Simulation summary

MgBe2Te3 (Cc) / DFT-HSE06 / calculated minimum direct band gap 3.132 eV
monoclinic TaBiBa₂O₆, (100) plane strained biaxially by +3% / DFT-r2SCAN (remark: without LO-TO splitting) / ω_max(Γ) 747 cm⁻¹
LiICl₂ (P6₃/mmc) / GAM (remark: doubtful: the cell is unstable against strain in DFT) / second-order elastic constant C11 19.31 GPa / second-order elastic constant C12 14.73 GPa / second-order elastic constant C13 11.63 GPa / second-order elastic constant C33 79.69 GPa / second-order elastic constant C44 -2.53 GPa
pyrite-type SnO₂ / PET-MAD-S 1.6 (machine-learned potential) / atomic volume 11.0 Å³ per atom [experiment: SnO2 (P42/mnm): volume 11.91 Å³/atom (diffraction)]
Ru₂Nb₂CN₂ (Imm2) / PET-MAD-S 1.6 (machine-learned potential) / atomic volume 11.3 Å³ per atom
Ca4Pd (Pm-3m) / DFT-HSE06 / lowest zone-centre optic mode frequency (negative when imaginary) 55.99 cm⁻¹
ordered TlGaS₁.₅Se₀.₅ (R3m) / DFT-r2SCAN / hole conductivity effective mass (directional harmonic mean) 0.176 mₑ
ordered GaTe₀.₅S₀.₅ (R3m), at p = 4 GPa / HSE06+D3(BJ) / calculated minimum direct band gap 1.168 eV
Cu₅Co (P2/m) / DFT-HSE06 / calculated energy gap 0.00 eV
BiNbO4 (P2/c) / DFT-PBEsol / lowest zone-centre optic mode frequency (negative when imaginary) 66.27 cm⁻¹ / one-third of the trace of the high-frequency dielectric tensor 6.997 / static refractive index n(0) averaged over directions 2.645
ordered Cd₀.₂Zn₀.₈Se₀.₂Te₀.₈ (R3m), (101̄0) plane strained biaxially by -1.2% / PET-MAD-S 1.6 (machine-learned potential) (remark: without LO-TO splitting) / ω_max(Γ) 225 cm⁻¹
InNaRb₂F₆ (I4/m) / revPBE0 (remark: doubtful) / calculated minimum direct band gap 8.460 eV
In6PSb5 (C222) / DFT-r2SCAN / atomic volume 33.4 Å³ per atom
Cu₃Co₆NbTa₂ (Immm) / DFT-PBEsol / atomic volume 12.0 Å³ per atom
NiNb₅ (Cmmm), at p = 10 GPa / DFT-r2SCAN / maximum distance from Ni to its first-shell neighbors 3.249 Å / ΔV/V -4.880 %
ordered EuFe₂As₀.₅P₁.₅ (Amm2) / DFT-PBEsol / heat of formation -0.96 eV/atom